Calculated properties

Compound & Symmetry & System & experiment & Functional & Result \\
\hline
AlBP2 & R3m & - & - & PBEsol & Hill-averaged shear modulus G_H 66.25 GPa; Young's modulus (Voigt–Reuss–Hill average) 165.4 GPa; elastic tensor component C11 198.7 GPa; elastic tensor component C12 49.93 GPa; elastic tensor component C13 54.76 GPa \\
Nb2Fe3Ni4 & C2/m & - & - & SevenNet-l3i5 (machine-learned potential) & Hill-averaged shear modulus G_H 43.08 GPa; Young's modulus (Voigt–Reuss–Hill average) 118.7 GPa; ν_VRH 0.378; polycrystalline P-wave velocity 5.031 km/s; polycrystalline shear wave velocity 2.231 km/s; Debye temperature derived from elastic moduli 322.6 K \\
IAtCl2 & P-1 & - & - & rVV10 & Hill-averaged shear modulus G_H 5.99 GPa; Young's modulus (Voigt–Reuss–Hill average) 15.72 GPa; ν_VRH 0.313 \\
Ti2Mg5 & R-3m & - & - & EAM (force field) & Hill-averaged shear modulus G_H 20.90 GPa; Young's modulus (Voigt–Reuss–Hill average) 55.30 GPa; elastic tensor component C11 95.30 GPa; elastic tensor component C12 42.07 GPa; elastic tensor component C13 26.28 GPa; elastic tensor component C33 90.51 GPa \\
Cd3Hg3S2Se4 & P3m1 & - & - & SevenNet-0 (machine-learned potential) & Hill-averaged shear modulus G_H 11.97 GPa; Young's modulus (Voigt–Reuss–Hill average) 32.95 GPa; elastic tensor component C11 61.14 GPa; elastic tensor component C12 38.96 GPa; elastic tensor component C13 32.71 GPa; elastic tensor component C33 69.96 GPa \\
Zr8NiRuGa2 & P422 & - & - & MACE-MPA-0 (machine-learned potential) & Hill-averaged shear modulus G_H 36.00 GPa; Young's modulus (Voigt–Reuss–Hill average) 96.75 GPa; elastic tensor component C11 155.2 GPa; elastic tensor component C12 100.8 GPa; elastic tensor component C13 71.46 GPa; elastic tensor component C33 138.7 GPa \\
LaKF4 & P4/mmm & on the lattice of LaAgF4 & - & r2SCAN & Hill-averaged shear modulus G_H 32.85 GPa; Young's modulus (Voigt–Reuss–Hill average) 87.11 GPa; elastic tensor component C11 159.2 GPa; elastic tensor component C12 61.56 GPa; elastic tensor component C13 55.91 GPa \\
Mn4VFeSi2N2 & I422 & - & - & PET-OMat-S (machine-learned potential) & Hill-averaged shear modulus G_H 93.38 GPa; Young's modulus (Voigt–Reuss–Hill average) 239.0 GPa; elastic tensor component C11 369.4 GPa; elastic tensor component C12 128.0 GPa; elastic tensor component C13 87.95 GPa; elastic tensor component C33 297.6 GPa \\
TiCoNiAl & P4222 & - & - & PET-OMat-S (machine-learned potential) & Hill-averaged shear modulus G_H 48.50 GPa; Young's modulus (Voigt–Reuss–Hill average) 131.9 GPa; Γ-point frequency of the computational cell's topmost phonon branch 336.6 1/cm; ΔE relative to the F-43m configuration 89.66 meV/atom; ν_VRH 0.360 \\
Co2Ni7 & P-31m & - & - & PET-OMat-S (machine-learned potential) & Hill-averaged shear modulus G_H 97.71 GPa; Young's modulus (Voigt–Reuss–Hill average) 250.7 GPa; elastic tensor component C11 351.7 GPa; elastic tensor component C12 128.2 GPa; elastic tensor component C13 98.67 GPa; elastic tensor component C33 374.8 GPa \\
rutile SnO2 & P42/mnm & - & shear modulus 101.8 GPa (cassiterite (rutile structure), 298 K, isotropic average), Young's modulus 263 GPa (298 K), C11 261.7 GPa (single crystal), C12 177.2 GPa (cassiterite (rutile structure), 298 K), C13 155.5 GPa (single crystal) & WC & Hill-averaged shear modulus G_H 75.91 GPa; Young's modulus (Voigt–Reuss–Hill average) 199.4 GPa; elastic tensor component C11 203.8 GPa; elastic tensor component C12 158.9 GPa; elastic tensor component C13 135.0 GPa \\
Mn3PO7 & R3m & - & - & SevenNet-0 (machine-learned potential) & Hill-averaged shear modulus G_H 11.79 GPa; Young's modulus (Voigt–Reuss–Hill average) 34.01 GPa; elastic tensor component C11 104.1 GPa; elastic tensor component C12 85.08 GPa; elastic tensor component C13 90.12 GPa; elastic tensor component C33 189.1 GPa \\
InGa2S3 & C2/m & - & - & PET-OMAD-S+D3(BJ) (machine-learned potential) & Hill-averaged shear modulus G_H 21.62 GPa; Young's modulus (Voigt–Reuss–Hill average) 54.15 GPa; ν_VRH 0.252 \\
ordered In0.8Al0.2P0.6Sb0.4 & I-4m2 & - & - & MACE-MPA-0 (machine-learned potential) & Hill-averaged shear modulus G_H 24.94 GPa; Young's modulus (Voigt–Reuss–Hill average) 65.48 GPa; elastic tensor component C11 96.57 GPa; elastic tensor component C12 30.44 GPa; elastic tensor component C13 47.61 GPa; elastic tensor component C33 80.48 GPa \\
Zr6GaN & R-3 & - & - & MACE-MPA-0 (machine-learned potential) & Hill-averaged shear modulus G_H 30.60 GPa; Young's modulus (Voigt–Reuss–Hill average) 83.97 GPa; elastic tensor component C11 158.7 GPa; elastic tensor component C12 85.11 GPa; elastic tensor component C13 74.18 GPa; elastic tensor component C33 202.4 GPa \\
Sn2Te2Se & Cmc21 & - & - & SevenNet-l3i5 (machine-learned potential) & Hill-averaged shear modulus G_H 10.41 GPa; Young's modulus (Voigt–Reuss–Hill average) 28.01 GPa; ν_VRH 0.346; polycrystalline P-wave velocity 2.690 km/s; polycrystalline shear wave velocity 1.305 km/s; Debye temperature derived from elastic moduli 138.9 K \\
ordered La2Hf0.5Zr0.5O5 & Amm2 & - & - & MACE-MPA-0 (machine-learned potential) & Hill-averaged shear modulus G_H 29.91 GPa; Young's modulus (Voigt–Reuss–Hill average) 82.66 GPa; ν_VRH 0.382; polycrystalline P-wave velocity 5.237 km/s; polycrystalline shear wave velocity 2.290 km/s; Debye temperature derived from elastic moduli 294.2 K \\
BaZn2O3 & Immm & - & - & SevenNet-l3i5 (machine-learned potential) & Hill-averaged shear modulus G_H 45.70 GPa; Young's modulus (Voigt–Reuss–Hill average) 120.2 GPa; ν_VRH 0.315; polycrystalline P-wave velocity 5.197 km/s; polycrystalline shear wave velocity 2.699 km/s; Debye temperature derived from elastic moduli 373.6 K \\
CrPt6Tl & P4/mmm & - & - & SevenNet-l3i5 (machine-learned potential) & Hill-averaged shear modulus G_H 54.46 GPa; Young's modulus (Voigt–Reuss–Hill average) 150.9 GPa; elastic tensor component C11 278.7 GPa; elastic tensor component C12 216.4 GPa; elastic tensor component C13 185.0 GPa; elastic tensor component C33 259.3 GPa \\
Cd5Hg2S6Se & R3m & - & - & Stillinger-Weber (force field) & Hill-averaged shear modulus G_H 34.59 GPa; Young's modulus (Voigt–Reuss–Hill average) 87.28 GPa; elastic tensor component C11 110.1 GPa; elastic tensor component C12 37.28 GPa; elastic tensor component C13 34.88 GPa; elastic tensor component C33 115.0 GPa \\
Au5NiSb & P4/mmm & on the lattice of Au5NiAs & - & PET-OMat-S (machine-learned potential) & Hill-averaged shear modulus G_H 27.79 GPa; Young's modulus (Voigt–Reuss–Hill average) 78.21 GPa; elastic tensor component C11 172.1 GPa; elastic tensor component C12 110.7 GPa; elastic tensor component C13 132.2 GPa; elastic tensor component C33 182.0 GPa \\
Al4SiO4 & Cmc21 & - & - & SevenNet-l3i5 (machine-learned potential) & Hill-averaged shear modulus G_H 19.92 GPa; Young's modulus (Voigt–Reuss–Hill average) 54.63 GPa; ν_VRH 0.371; polycrystalline P-wave velocity 6.479 km/s; polycrystalline shear wave velocity 2.930 km/s; Debye temperature derived from elastic moduli 391.1 K \\
Pd7Cu & I4/mmm & - & - & GFN1-xTB (tight binding) & Hill-averaged shear modulus G_H 21.85 GPa; Young's modulus (Voigt–Reuss–Hill average) 62.28 GPa; elastic tensor component C11 154.3 GPa; elastic tensor component C12 132.0 GPa; elastic tensor component C13 130.8 GPa; elastic tensor component C33 156.9 GPa \\
Cu8Ag3 & C2/m & - & - & SevenNet-0 (machine-learned potential) & Hill-averaged shear modulus G_H 30.99 GPa; Young's modulus (Voigt–Reuss–Hill average) 85.51 GPa; ν_VRH 0.380; polycrystalline P-wave velocity 4.148 km/s; polycrystalline shear wave velocity 1.827 km/s; Debye temperature derived from elastic moduli 257.7 K \\